First-principles data

Sn4Ca2Se3S3 in P2/m (1 + 1 superlattice) was studied in hybrid DFT (HSE06), where its density equals 4.740 g/cm^3, its nearest-neighbor distance averaged over all atoms equals 2.940 angstrom, its unit cell dimension a equals 7.235 angstrom, its cell length b equals 4.176 angstrom, its cell parameter along the c axis equals 10.30 angstrom and its conventional unit-cell parameter β equals 90.01 deg. Within DFT-PBEsol, PuIr3B2 in P6/mmm is found to have a density of 17.69 g/cm^3, a nearest-neighbor distance averaged over all atoms of 2.293 angstrom, a unit cell dimension a of 5.619 angstrom, a cell parameter along the c axis of 2.892 angstrom and a mean bond length at the Ir site for 4-fold coordination of 2.173 angstrom. Within DFT (r2SCAN), Zr2CN in P4/mmm (1 + 1 superlattice) is found to have a density of 6.886 g/cm^3, a nearest-neighbor distance averaged over all atoms of 2.323 angstrom, a unit cell dimension a of 3.289 angstrom, a cell parameter along the c axis of 4.647 angstrom, a mean bond length at the N site for 6-fold coordination of 2.325 angstrom and a mean bond length at the C site for 6-fold coordination of 2.325 angstrom. In2Co in P4/mmm was studied in DFT (r2SCAN), where its density equals 8.306 g/cm^3, its nearest-neighbor distance averaged over all atoms equals 2.660 angstrom, its unit cell dimension a equals 4.456 angstrom, its cell parameter along the c axis equals 2.905 angstrom and its mean bond length at the Co site for 10-fold coordination equals 2.709 angstrom. As measured, In2Co (CuMg2 type, Fddd) has a density of 8.68 g/cm³. Within DFT (r2SCAN), Ti4CO2N in P4/mmm (1 + 1 superlattice) is found to have a density of 5.305 g/cm^3, a nearest-neighbor distance averaged over all atoms of 2.127 angstrom, a unit cell dimension a of 3.019 angstrom, a cell parameter along the c axis of 8.567 angstrom, a mean bond length at the C site for 6-fold coordination of 2.130 angstrom and a mean bond length at the N site for 6-fold coordination of 2.145 angstrom. Within DFT (r2SCAN), CrInFBrCl in Pmm2 (2 + 2 superlattice) is found to have a density of 4.486 g/cm^3, a nearest-neighbor distance averaged over all atoms of 2.487 angstrom, a unit cell dimension a of 3.959 angstrom, a cell length b of 5.330 angstrom, a cell parameter along the c axis of 10.57 angstrom and a mean bond length at the Br site for 2-fold coordination of 2.699 angstrom. TaNbCr3Co in P2/m (1 + 1 superlattice) was studied in DFT-PBEsol, where its density equals 10.31 g/cm^3, its nearest-neighbor distance averaged over all atoms equals 2.511 angstrom, its unit cell dimension a equals 4.903 angstrom, its cell length b equals 4.723 angstrom, its cell parameter along the c axis equals 6.809 angstrom and its conventional unit-cell parameter β equals 92.92 deg. Within DFT (r2SCAN), Zn2Ag4Ba2SiGe in Pmn2_1 (2 + 2 superlattice) is found to have a density of 6.803 g/cm^3, a nearest-neighbor distance averaged over all atoms of 2.778 angstrom, a unit cell dimension a of 4.637 angstrom, a cell length b of 9.141 angstrom, a cell parameter along the c axis of 10.80 angstrom and a mean bond length at the Si site for 4-fold coordination of 2.628 angstrom. Within r2SCAN+rVV10, Ge4SeSTe2 in Pm (1 + 1 superlattice) is found to have a density of 5.178 g/cm^3, a nearest-neighbor distance averaged over all atoms of 2.573 angstrom, a unit cell dimension a of 6.646 angstrom, a cell length b of 3.916 angstrom, a cell parameter along the c axis of 8.340 angstrom and a conventional unit-cell parameter β of 104.0 deg. Mn2PtNi3 in P4/mmm was studied in DFT-PBEsol, where its density equals 11.15 g/cm^3, its nearest-neighbor distance averaged over all atoms equals 2.452 angstrom, its unit cell dimension a equals 2.939 angstrom, its cell parameter along the c axis equals 8.295 angstrom and its mean bond length at the Mn site for 12-fold coordination equals 2.586 angstrom. GaSc2S in P6_3/mmc was studied in DFT (r2SCAN), where its density equals 4.092 g/cm^3, its nearest-neighbor distance averaged over all atoms equals 2.646 angstrom, its unit cell dimension a equals 3.562 angstrom, its cell parameter along the c axis equals 14.16 angstrom and its mean bond length at the Ga site for 6-fold coordination equals 2.863 angstrom. Within DFT (r2SCAN), Sc4Au2ZnAl in R-3m is found to have a density of 7.191 g/cm^3, a nearest-neighbor distance averaged over all atoms of 2.882 angstrom, a unit cell dimension a of 4.774 angstrom, a cell parameter along the c axis of 23.38 angstrom and a mean bond length at the Au site for 14-fold coordination of 3.119 angstrom. Within r2SCAN+D3(BJ), AuAgO2 in P2/m (1 + 1 superlattice) is found to have a density of 9.786 g/cm^3, a nearest-neighbor distance averaged over all atoms of 2.030 angstrom, a cell length b of 3.047 angstrom, a mean bond length at the Au site for 2-fold coordination of 2.030 angstrom and a mean bond length at the Ag site for 2-fold coordination of 2.039 angstrom. ZrS2 in Fm-3m was studied in DFT (r2SCAN), where its density equals 4.216 g/cm^3, its nearest-neighbor distance averaged over all atoms equals 2.709 angstrom, its unit cell dimension a equals 6.255 angstrom and its mean bond length at the Zr site for 8-fold coordination equals 2.709 angstrom. In experiments on ZrS2 (P-3m1), the density is 3.82 g/cm³ (pycnometry). Sc4Au2TlCd in P4/mmm (1 + 1 superlattice) was studied in DFT (r2SCAN), where its density equals 8.829 g/cm^3, its nearest-neighbor distance averaged over all atoms equals 2.961 angstrom, its unit cell dimension a equals 3.432 angstrom, its cell parameter along the c axis equals 14.22 angstrom, its mean bond length at the Tl site for 14-fold coordination equals 3.293 angstrom and its mean bond length at the Cd site for 14-fold coordination equals 3.219 angstrom. BiZn2CdSb in P3m1 (3 + 3 superlattice) was studied in DFT (r2SCAN), where its density equals 7.609 g/cm^3, its nearest-neighbor distance averaged over all atoms equals 2.817 angstrom, its unit cell dimension a equals 4.358 angstrom, its cell parameter along the c axis equals 22.84 angstrom, its mean bond length at the Bi site for 7-fold coordination equals 2.961 angstrom and its mean bond length at the Sb site for 7-fold coordination equals 2.884 angstrom. Within DFT (r2SCAN), HfZrTi2Ge2 in P4mm (1 + 1 superlattice) is found to have a density of 7.907 g/cm^3, a nearest-neighbor distance averaged over all atoms of 2.731 angstrom, a unit cell dimension a of 3.811 angstrom, a cell parameter along the c axis of 7.384 angstrom, a mean bond length at the Hf site for 5-fold coordination of 2.794 angstrom and a mean bond length at the Zr site for 5-fold coordination of 2.794 angstrom. YScAu2Cd2 in P4mm (4 + 4 superlattice) was studied in DFT (r2SCAN), where its density equals 9.932 g/cm^3, its nearest-neighbor distance averaged over all atoms equals 2.986 angstrom, its unit cell dimension a equals 3.622 angstrom, its cell parameter along the c axis equals 38.38 angstrom, its mean bond length at the Sc site for 10-fold coordination equals 2.985 angstrom and its mean bond length at the Y site for 10-fold coordination equals 3.158 angstrom. InTi3Zr3Hf in P-6m2 (1 + 1 superlattice) was studied in DFT (r2SCAN), where its density equals 7.121 g/cm^3, its nearest-neighbor distance averaged over all atoms equals 3.048 angstrom, its unit cell dimension a equals 6.229 angstrom, its cell parameter along the c axis equals 4.932 angstrom, its mean bond length at the Zr site for 12-fold coordination equals 3.085 angstrom and its mean bond length at the Ti site for 12-fold coordination equals 3.083 angstrom. Ti2ZrHfGe8 in Pmm2 (2 + 2 superlattice) was studied in DFT (r2SCAN), where its density equals 7.689 g/cm^3, its nearest-neighbor distance averaged over all atoms equals 2.638 angstrom, its unit cell dimension a equals 3.718 angstrom, its cell length b equals 3.728 angstrom, its cell parameter along the c axis equals 29.50 angstrom and its mean bond length at the Hf site for 10-fold coordination equals 2.864 angstrom. Within DFT (r2SCAN), CdMgC3 in P2/c (2 + 2 superlattice) is found to have a density of 4.746 g/cm^3, a nearest-neighbor distance averaged over all atoms of 1.722 angstrom, a unit cell dimension a of 5.229 angstrom, a cell length b of 9.447 angstrom, a cell parameter along the c axis of 5.139 angstrom and a conventional unit-cell parameter β of 107.8 deg. Within hybrid DFT (HSE06), Ag2AlGaO4 in R-3m (2 + 2 superlattice) is found to have a density of 6.776 g/cm^3, a nearest-neighbor distance averaged over all atoms of 1.995 angstrom, a unit cell dimension a of 2.942 angstrom, a cell parameter along the c axis of 73.83 angstrom, a mean bond length at the Ga site for 6-fold coordination of 1.979 angstrom and a mean bond length at the Al site for 6-fold coordination of 1.941 angstrom. AlMgB4 in P6/mmm (1 + 1 superlattice) was studied in DFT (r2SCAN), where its density equals 2.939 g/cm^3, its nearest-neighbor distance averaged over all atoms equals 1.975 angstrom, its unit cell dimension a equals 3.031 angstrom, its cell parameter along the c axis equals 6.714 angstrom, its mean bond length at the Al site for 12-fold coordination equals 2.352 angstrom and its mean bond length at the Mg site for 12-fold coordination equals 2.500 angstrom. Measurements on AlMgB4 (P6/mmm) find a = 3.047, c = 6.724 Å (298 K, synchrotron X-ray powder diffraction). MnRb2Br2Cl2 in Cmm2 (2 + 2 superlattice) was studied in DFT-PBEsol (remark: not the ground state), where its density equals 3.494 g/cm^3, its nearest-neighbor distance averaged over all atoms equals 2.771 angstrom, its unit cell dimension a equals 7.260 angstrom, its cell length b equals 16.37 angstrom, its cell parameter along the c axis equals 7.304 angstrom and its ⟨d_NN⟩ for Br equals 2.639 angstrom.